DFT results

SCAN0 gives a neutral V(Se) center (next to 1 Cd and 3 Hg) in BeCdHg6Se8 [P-42m, tetragonal] (cell size N_atoms = 32) a computed maximum bandgap in the neighbourhood of the Fermi energy of 1.979 eV and a computed electronic gap between occupied and empty levels of 1.979 eV. DD-RSH-CAM gives a Te(Se) center in GaPSe4 [P-42c, tetragonal] (substitution level 1/32) a computed maximum bandgap in the neighbourhood of the Fermi energy of 2.603 eV and a computed electronic gap between occupied and empty levels of 2.603 eV. HSE06+D3 predicts that a sheet of ordered Hf0.75Zr0.25S0.5Se1.5 [Pm, monoclinic] (N = 2 layers) has an average nearest-neighbour interatomic distance of 2.608 Å, a vertical distance between the top and bottom atoms of 9.491 Å and a mean spacing of neighbouring layers of 6.286 Å. rMS-RPBEl gives a W(In) center in rock-salt indium(III) phosphide [Fm-3m, cubic] (substitution level 1/16) an electronic DOS in a window of about ±0.4 eV centered on the Fermi energy of 0.373 states/eV per atom. HISS gives the (11-20) surface of LiBaInCl6 [P312] (9.9 Å film) a computed energy band gap of 5.27 eV. r²SCAN predicts that a (001)-oriented TiNb5Mo6 surface [Immm, orthorhombic] (20.3 Å thin film) has an average nearest-neighbour interatomic distance of 2.745 Å, a slab thickness d between the centres of the outermost atoms of 18.08 Å and a shortest interatomic distance of 2.690 Å. r²SCAN predicts that a Zn(Cu) center in Cu2GeS2Se [Imm2, orthorhombic] (substitution level 1/10) has a substitution energy E_sub of -0.23 eV. r²SCAN predicts that a neutral W(Pd) center (site 1 of 5) in WPd12Sn3 [P4/mmm, tetragonal] (32-atom cell, μ_i = μ_i(pure element)) has a formation enthalpy of 0.75 eV. HSE gives a (001)-oriented Pt5NiCu6 surface [Immm, orthorhombic] (5.7 Å thin film) (remark: doubtful: it includes the strain energy of another functional's geometry) a surface energy σ of 1.53 J m⁻². r²SCAN predicts that Zr substituting for Hf (site 2 of 4) in Hf7TiC8 [R-3m] (1 in 21) has an electronic DOS in a window of about ±0.4 eV centered on the Fermi energy of 0.130 states/eV per atom. LDA gives a sheet of IrSnS4 [C2/m, monoclinic] (N = 4 layers) an electron work function of 6.39 eV. When GaS (P63/mmc) is measured, the ionisation energy is 6.5 eV (ultraviolet photoemission in ultrahigh vacuum). HSE gives the (100) surface of GaS [Pnnm] (10.4 Å film) an ionisation energy of 6.09 eV.